Simulation summary

- zincblende MgTe, +2% uniaxial strain along [110]: PBEsol average volume per atom 33.6 Å3/atom [measured: unstrained MgTe (P63mc): volume = 32.42 Å³/atom (diffraction)]
- Mg2CdZn2Se5 [I-4m2]: PET-OMAD-S (machine-learned potential) average volume per atom 25.0 Å3/atom
- Ti2CN4 [P-3m1]: LDA average volume per atom 10.1 Å3/atom
- MoSnO4 [P213]: CHGNet 0.3.0 (machine-learned potential) average volume per atom 18.3 Å3/atom
- Ti3In3Al2 [P-62m]: LDA average volume per atom 17.6 Å3/atom
- HfZrGa [P4/nmm]: BEEF-vdW average volume per atom 20.7 Å3/atom
- Mg2LaZn2 [I4/mmm]: HISS+SOC average volume per atom 23.4 Å3/atom
- Hf2Ta2Al3 [P6/mmm]: PBEsol average volume per atom 17.4 Å3/atom
- Ti2Se3 [R-3c], +0.5% biaxial strain in the (0001) plane: PBEsol average volume per atom 19.9 Å3/atom
- MgPt5 [Cmmm]: PET-OMAD-S (machine-learned potential) average volume per atom 15.0 Å3/atom
- MnHfBr6 [R-3]: r²SCAN average volume per atom 28.9 Å3/atom
- Cd4LaY [F-43m]: PET-MAD-S 1.6 (machine-learned potential) average volume per atom 24.7 Å3/atom
- CuNiO2 [C2/m]: PBEsol (remark: doubtful: it relaxed to a cell whose proportions differ from the given one's by over 8%) average volume per atom 10.1 Å3/atom
- ReO3-type CaHfF6: r2SCAN-L average volume per atom 19.0 Å3/atom
- BaRhSi3 [I4mm]: LDA average volume per atom 18.5 Å3/atom
- InGa6As5Sb2 [Imm2], +2% biaxial strain in the (001) plane: PBEsol average volume per atom 25.5 Å3/atom
- LaYSeS [R3m]: r²SCAN average volume per atom 24.7 Å3/atom
- Ag3VTe4 [P-43m]: r²SCAN average volume per atom 32.9 Å3/atom
- AuLiCuPSe4 [I-4], +1.5% uniaxial strain along [001]: r2SCAN+SOC average volume per atom 22.3 Å3/atom
- Hf2TaN2 [R-3m]: HSE06 average volume per atom 13.3 Å3/atom
- GaAlN2 [R-3m], +0.8% uniaxial strain along [11-20]: PET-OMat-S (machine-learned potential) average volume per atom 9.1 Å3/atom
- BaCrF6 [R-3]: SevenNet-0 (machine-learned potential) average volume per atom 19.9 Å3/atom [measured: BaCrF6 (R-3m): volume = 13.83 Å³/atom (diffraction)]
- HfCu2 [I4/mmm]: SevenNet-0 (machine-learned potential) average volume per atom 15.3 Å3/atom
- CaMnRhAsP [Imm2]: HSE06 average volume per atom 16.1 Å3/atom
- AuInSb [P4/nmm]: OFR2 average volume per atom 24.5 Å3/atom
- CuAu-type NbIr: HSE06 average volume per atom 15.6 Å3/atom [measured: volume = 15.68 Å³/atom (diffraction)]
- CsMgBeCl5 [P1]: PBEsol average volume per atom 28.5 Å3/atom
- Hf2MoPd [Cmmm]: r2SCAN+SOC average volume per atom 18.0 Å3/atom
- SnSi7 [Pmm2]: PBEsol average volume per atom 21.6 Å3/atom
- Ba3Mg2CdO6 [C2]: WC average volume per atom 17.7 Å3/atom
- Ca6AlPbO2 [Fm-3m]: MACE-MPA-0 (machine-learned potential) average volume per atom 23.3 Å3/atom
- Si5C3 [R3m], -2% uniaxial strain along [0001]: Tersoff (force field) average volume per atom 11.9 Å3/atom